Calculated properties

Task: estimate the rev-vdW-DF2 result for WMo3S8 (P-6m2).
Answer: atomic volume 17.9 Å³/atom

Task: estimate the DFT (PBEsol) result for ordered Ge₀.₆₂₅Si₀.₃₇₅ (P3m1).
Answer: atomic volume 21.8 Å³/atom

Q: What does DFT (PBE) give for Ag₂B (P4₂/mnm)?
A: The atomic volume is 15.8 Å³/atom.

Task: estimate the DFT (PBEsol) result for VGaS₄ (Cmmm).
Answer: atomic volume 18.3 Å³/atom

Task: estimate the SevenNet-l3i5 (machine-learned potential) result for β-ZnNi (Pm3̄m).
Answer: atomic volume 12.0 Å³/atom
In the lab, it shows a volume of 12.30 Å³/atom (diffraction).

Q: What does revPBE give for β-Sn₃N₄?
A: The atomic volume is 17.8 Å³/atom.

Q: What does DFT (PBEsol) give for OsTaNa₂O₆ (R3̄)?
A: The atomic volume is 11.6 Å³/atom.

Task: estimate the DFT (PBEsol) result for WZrHf₂N₄ (Cmmm).
Answer: atomic volume 11.1 Å³/atom